## AsIn₂P (P4̄m2, no. 115), uniaxially strained by +2% along [001]
DFT-PBE results
remark: without LO-TO splitting
top zone-centre optical mode: 277 cm-1

## rock-salt BaTe (Fm-3m), -2.4% uniaxial strain along [001]
DFT-PBE results
remark: without LO-TO splitting
top zone-centre optical mode: 107 cm-1

## KLiO₆Ta₂ (R32, no. 155)
SevenNet-l3i5 (machine-learned potential) results
remark: without LO-TO splitting
top zone-centre optical mode: 900 cm-1

## WZ aluminum arsenide
MACE-MPA-0 (machine-learned potential) results
remark: without LO-TO splitting
top zone-centre optical mode: 327 cm-1
measured: AlAs (zinc blende, F-43m): highest zone-centre phonon 363 cm⁻¹ (Raman)

## sapphire (alumina)
DFT (LDA) results
remark: without LO-TO splitting
top zone-centre optical mode: 754 cm-1
measured: highest zone-centre phonon 751 cm⁻¹ (corundum, ceramic, Raman backscattering)

## xenotime yttrium phosphate
PET-OMAD-S (machine-learned potential) results
remark: without LO-TO splitting
top zone-centre optical mode: 1027 cm-1
measured: highest zone-centre phonon 1058 cm⁻¹ (Raman)

## hexagonal indium nitride, -2.25% (0001) biaxial strain
LAK results
remark: without LO-TO splitting
top zone-centre optical mode: 589 cm-1
measured: InN (F-43m): highest zone-centre phonon 457 cm⁻¹ (film, Raman scattering)

## zinc-blende GaSb (F-43m), +1% uniaxial strain along [110]
DFT-PBE results
remark: without LO-TO splitting
top zone-centre optical mode: 209 cm-1
measured: GaSb (F-43m): highest zone-centre phonon 226 cm⁻¹ (by Raman scattering, on a bulk sample)

## TiSi (titanium monosilicide) (Cmmm, no. 65), uniaxially strained by -3% along [001]
DFT-PBEsol results
remark: without LO-TO splitting
top zone-centre optical mode: 385 cm-1

## Mg₂Pb₄S₅Se (P3m1, no. 156)
PET-OMat-S (machine-learned potential) results
remark: without LO-TO splitting
top zone-centre optical mode: 327 cm-1

## Mg₃SeTe₂ (Imm2, no. 44), +1.5% (010) biaxial strain
DFT-PBEsol results
remark: without LO-TO splitting
top zone-centre optical mode: 276 cm-1

## In₂LiPt (Fm3̄m, no. 225)
PET-MAD-S 1.6 (machine-learned potential) results
remark: without LO-TO splitting
top zone-centre optical mode: 302 cm-1

## rock-salt sodium chloride (Fm3̄m, no. 225), uniaxially strained by +2% along [001]
revPBE results
remark: without LO-TO splitting
top zone-centre optical mode: 137 cm-1
measured: NaCl (Fm-3m): highest zone-centre phonon 164 cm⁻¹ (film, far-infrared transmission)

## GaInSb₂ (P3m1, no. 156), -2% (101̄0) biaxial strain
DFT-PBEsol results
remark: without LO-TO splitting
top zone-centre optical mode: 209 cm-1

## NiMo2 (P-3m1)
DFT-PBEsol results
remark: without LO-TO splitting
top zone-centre optical mode: 236 cm-1

## Cu₂S₄TiZn (I4̄2m, no. 121)
vdW-DF-cx results
remark: without LO-TO splitting
top zone-centre optical mode: 416 cm-1

## NiBr₂ (nickel bromide) (R3̄m, no. 166), +1.6% (0001) biaxial strain
PBE+D3(BJ) results
remark: without LO-TO splitting
top zone-centre optical mode: 199 cm-1

## theta-TaN (P-6m2), +0.5% biaxial strain in the (0001) plane
DFT-PBE results
remark: without LO-TO splitting
top zone-centre optical mode: 525 cm-1

## As₂In₄PSb (Pm, no. 6)
DFT-PBEsol results
remark: without LO-TO splitting
top zone-centre optical mode: 293 cm-1

## AgO (P42/mmc), +1.5% biaxial strain in the (001) plane, other dimensions held
DFT-r2SCAN results
remark: without LO-TO splitting
top zone-centre optical mode: 446 cm-1

## BC8 silicon, +2% biaxial strain in (001), no Poisson relaxation
SCC-DFTB (tight binding) results
remark: without LO-TO splitting
top zone-centre optical mode: 451 cm-1
measured: unstrained Si (diamond, Fd-3m): highest zone-centre phonon 520.2 cm⁻¹ (single crystal, 298 K, Raman scattering)

## HfSSe (P2/m, no. 10), uniaxially strained by -0.5% along [001]
PET-OMat-S+D3(BJ) (machine-learned potential) results
remark: without LO-TO splitting
top zone-centre optical mode: 313 cm-1

## Al₂CuNi (P4/mmm, no. 123), +4.5% biaxial strain in (001), no Poisson relaxation
PET-OMAD-S (machine-learned potential) results
remark: without LO-TO splitting
top zone-centre optical mode: 324 cm-1

## AsBrZn₂ (P3m1, no. 156)
DFT-PBEsol results
remark: without LO-TO splitting
top zone-centre optical mode: 259 cm-1

## HgNa₄Tl₃ (P4̄m2, no. 115)
DFT-PBEsol results
remark: without LO-TO splitting
top zone-centre optical mode: 193 cm-1

## Mg2GaIn3O8 (R-3m)
DFT-PBEsol results
remark: without LO-TO splitting
top zone-centre optical mode: 609 cm-1

## Al₅GaN₆ (P31m, no. 157), uniaxially strained by -1.5% along [0001]
DFT-PBEsol results
remark: without LO-TO splitting
top zone-centre optical mode: 730 cm-1

## Al₂O₂Se (I4/mmm, no. 139)
MACE-MPA-0 (machine-learned potential) results
remark: without LO-TO splitting
top zone-centre optical mode: 655 cm-1

## AlAsInSb (R3m, no. 160), -3.6% biaxial strain in (0001), no Poisson relaxation
DFT-PBE results
remark: without LO-TO splitting
top zone-centre optical mode: 358 cm-1

## IrRu (P4/mmm, no. 123)
SevenNet-l3i5 (machine-learned potential) results
remark: without LO-TO splitting
top zone-centre optical mode: 166 cm-1

## BaO₆SnTi₂ (P4/mmm, no. 123), constrained to the PbTi₂SnO₆ lattice
MACE-MPA-0 (machine-learned potential) results
remark: without LO-TO splitting
top zone-centre optical mode: 672 cm-1

## S₂TeZn₃ (P3m1, no. 156)
DFT (LDA) results
remark: without LO-TO splitting
top zone-centre optical mode: 361 cm-1